Calculated properties

- AuBe5-type ZrNi5 (F-43m, #216): r2SCAN+D4 heat of formation -0.29 eV per atom [experiment: formation enthalpy = -210 kJ/mol]
- KAg2SbS4 (I-42m, #121): LAK heat of formation -0.57 eV per atom
- cubic Laves phase yttrium dialuminide: revPBE+D3 heat of formation -0.56 eV per atom [experiment: formation enthalpy = -160 kJ/mol (give or take 0.026, at 298 K, by high-temperature Calvet calorimetry)]
- CeRh3 (Pm-3m, #221): r2SCAN+rVV10 heat of formation -0.65 eV per atom
- SrBi2Nb2O9 (Cmc21): rVV10 heat of formation -2.50 eV per atom
- Na2Zn3(SeO3)4 (C2/c): r2SCAN+D3 heat of formation -1.33 eV per atom
- Ni2HfGa (Fm-3m): revTPSS heat of formation -0.59 eV per atom
- dirhenium heptoxide (Re2O7) (P2_12_12_1, #19): BEEF-vdW, with its ensemble's spread heat of formation -1.57 eV per atom [experiment: formation enthalpy = -1240.1 kJ/mol (298 K)]
- ilmenite nickel titanium oxide (R-3, #148): optB88-vdW heat of formation -2.34 eV per atom [experiment: formation enthalpy = -1202 kJ/mol, or -2.492 eV/atom (298 K, Kubaschewski's thermochemical tables)]
- tetragonal zirconium trialuminide: rev-vdW-DF2 heat of formation -0.50 eV per atom [experiment: formation enthalpy = -206.4 kJ/mol (D023 tetragonal (tI16), 298 K, solution calorimetry in liquid Al)]
- barium copper sulfur fluoride (BaCuSF) (P4/nmm, #129): DFT (PBEsol) heat of formation -2.10 eV per atom
- mercuric sulfate (HgSO4) (Pmn2_1, #31): PBE+D3 heat of formation -1.05 eV per atom [experiment: formation enthalpy = -704.17 kJ/mol (298 K)]
- BaAg2SnS4 (I222, #23): BEEF-vdW heat of formation -0.82 eV per atom
- ZnB12O14(OH)10 (P2_1/c, #14): DFT (PBE) heat of formation -1.94 eV per atom
- strontianite (strontium carbonate) (Pnma, #62), r2SCAN-optimized structure: RPA heat of formation -2.47 eV per atom [experiment: formation enthalpy = -1220.1 kJ/mol, or -2.5291 eV/atom (298 K)]
- wurtzite ZnS (P63mc): rVV10 heat of formation -0.86 eV per atom [experiment: ZnS (phase not stated): formation enthalpy = -48.5 kcal/mol, or -1.05 eV/atom (298 K)]
- B2 ScRh (Pm-3m, #221): MS2 heat of formation -0.99 eV per atom [experiment: formation enthalpy = -189 kJ/mol]
- half-Heusler TiPtSn: hybrid DFT (HSE06) heat of formation -0.97 eV per atom
- B11 TiAg (P4/nmm): hybrid DFT (HSE06) heat of formation -0.03 eV per atom [experiment: formation enthalpy = -3.199 kJ/mol (powder, direct synthesis calorimetry)]
- full-Heusler Ni2NbSn: DFT (r2SCAN) heat of formation -0.20 eV per atom
- RuIn3 (P4_2/mnm, #136): DFT (r2SCAN) heat of formation -0.24 eV per atom
- alpha-lanthanum(III) sulfide: vdW-DF3-opt2 heat of formation -2.33 eV per atom [experiment: formation enthalpy = -1184.1 kJ/mol, or -2.4545 eV/atom (rhomb, 298 K)]
- NiSO4·H2O (C2/c, #15): r2SCAN+U heat of formation -1.42 eV per atom
- Zr2Co (I4/mcm): rVV10 heat of formation -0.27 eV per atom [experiment: formation enthalpy = -79.3 kJ/mol (by direct synthesis calorimetry)]
- K3SmGa3B12S12I (P6_322, #182): DFT (PBE) heat of formation -0.82 eV per atom
- PtSe2 (P-3m1): revTPSS heat of formation -0.33 eV per atom
- AlB2-type yttrium diboride: revPBE+D3 heat of formation -0.68 eV per atom
- thallium tetrathiophosphate (Tl3PS4) (Pnma, #62): DFT (r2SCAN) heat of formation -0.53 eV per atom
- Pd2In3 (P-3m1): r2SCAN+rVV10 heat of formation -0.56 eV per atom [experiment: formation enthalpy = -285 kJ/mol (at 300 K, by direct drop calorimetry)]
- cerium tetraboride (CeB4) (P4/mbm, #127): rev-vdW-DF2 heat of formation -0.63 eV per atom
- tricalcium tungstate (Ca3WO6) (P2_1/c, #14): optB88-vdW heat of formation -3.13 eV per atom [experiment: formation enthalpy = -2930 kJ/mol, or -3.04 eV/atom (298 K, thermochemical tables)]
- C15 LaPt2 (Fd-3m): DFT (PBE) heat of formation -1.07 eV per atom